Calculations on Mg4Zn3CdSe8 [C2] (+4.5% uniaxial strain along [001]) with DFT (PBEsol) yield an electron effective mass of 0.14 m_0.
Calculations on ZnSnO3 [#155] (keeping the ZnPbO3 lattice) with DFT (r2SCAN) yield a bulk modulus B0 of 114 GPa.
Calculations on C10H6Br6N2O2 [#2] with DD-PBE0 yield a calculated minimum vertical band gap of 4.153 eV.
With SCAN+rVV10, we obtain for PbSn2HgS4 [#10] (remark: doubtful: it includes the strain energy of another functional's geometry) a formation energy from the elements of -0.4 eV per atom.
With DFT (PBEsol), we obtain for TiMoSi6C8 [#160] a density of electronic states g(E) within roughly 0.4 eV on either side of the Fermi level of 0.151 states/eV per atom.
Calculations on Li2SnF6 [#150] (+2% biaxial strain parallel to (10-10), zero out-of-plane strain) with evGW0@r2SCAN yield a calculated energy band gap of 10.7 eV.
Calculations on Ti4Ru2NiAl9 [#99] with PET-OMat-S (machine-learned potential) yield an average volume per atom of 15 Å³ per atom.
With DFT (PBEsol), we obtain for Sc5IrGa2 [#139] (keeping the Ti5IrGa2 lattice) a density of electronic states g(E) within roughly 0.2 eV on either side of the Fermi level of 0.981 states/eV per atom, a G_Hill of 31.89 GPa, a Hill Young's modulus EH of 89.70 GPa, a second-order elastic constant C11 of 314.6 GPa, a second-order elastic constant C12 of 100.1 GPa and a second-order elastic constant C13 of 183.9 GPa.
Calculations on LiO4Cl [#137] with DFT-LDA (remark: doubtful: it includes the strain energy of another functional's geometry) yield a formation energy from the elements of -0.8 eV per atom. In experiments on LiO4Cl (Pnma), the formation enthalpy is -0.6602 eV/atom (298 K).
Calculations on Fe6Cu3PdNi2 [P4/mmm] with DFT (PBEsol) yield an average volume per atom of 11 Å³ per atom.
Calculations on Y3SiN [#63] (-0.5% (001) biaxial strain) with PET-OMat-S (machine-learned potential) yield a ΔE vs. the undeformed cell of 0.431 meV/atom and a half-trace of the in-plane stress tensor (compression negative) of -0.636 GPa.
With hybrid DFT (HSE06), we obtain for CuGaSe2 [#84] an average volume per atom of 30 Å³ per atom. As measured, CuGaSe2 (I-42d) has a volume of 21.76 Å³/atom (293 K, diffraction).